Calculated properties

Calculations on orthorhombic lanthanum aluminate (space group Imma) (at 8 GPa) with SevenNet-0 (machine-learned potential) yield a volume of 10.7 Å³/atom. Measurements on LaAlO3 (Pm-3m) at ambient pressure find a volume of 11.08 Å³/atom (diffraction).
With MACE-MPA-0 (machine-learned potential), we obtain for rhombohedral SnSi3O8 (space group R3m) a volume of 19.8 Å³/atom.
With PBEsol, we obtain for tetragonal TiZrSr2O6 (space group P4/mmm) a volume of 13.0 Å³/atom.
Calculations on rhombohedral gallium phosphide (space group R-3m) with GFN1-xTB (tight binding) yield a volume of 23.6 Å³/atom. In the lab, GaP (F-43m) shows a volume of 20.24 Å³/atom (diffraction).
Calculations on wurtzite InSb (space group P63mc) (at 3 GPa) with PBE yield a volume of 33.8 Å³/atom. In experiments on InSb (F-43m) at ambient pressure, the volume is 33.85 Å³/atom (diffraction).
With PET-OMat-S (machine-learned potential), we obtain for orthorhombic TiWMoHfO8 (space group Pmmm) (-2% biaxial strain in the (100) plane) a volume of 11.7 Å³/atom.
Calculations on tetragonal cesium triiodide (space group I4/mmm) with LDA yield a volume of 39.0 Å³/atom. Experimentally, CsI3 (Pnma) has a volume of 47.45 Å³/atom (diffraction).
Calculations on orthorhombic Ti7HfSi8 (space group Pmmm) (-1.6% uniaxial strain along [010]) with PBEsol yield a volume of 14.4 Å³/atom.
With PBE, we obtain for orthorhombic Mn2Zn2N (space group Cmmm) a volume of 13.2 Å³/atom.
Calculations on Ti4VCN4 (space group Immm) (+1.6% biaxial strain in the (001) plane) with GFN1-xTB (tight binding) yield a volume of 8.9 Å³/atom.
With PET-MAD-S 1.6 (machine-learned potential), we obtain for CsCuSnN2 (space group P-4m2) a volume of 19.9 Å³/atom.
Calculations on SnSiGe2 (space group I-42d) (+3% biaxial strain in the (001) plane) with PBEsol yield a volume of 25.3 Å³/atom.
With PBEsol, we obtain for monoclinic CoIrMn2 (space group C2/m) (remark: not the ground state) a volume of 11.3 Å³/atom.
With MACE-MPA-0 (machine-learned potential), we obtain for KLaTi2O6 (space group P4/mmm) a volume of 12.2 Å³/atom.
Calculations on Al3As2Sb (space group P3m1) with PBEsol yield a volume of 24.9 Å³/atom.
Calculations on hexagonal Fe9Nb2Ta (space group P6_3mc) with PBE yield a volume of 12.8 Å³/atom.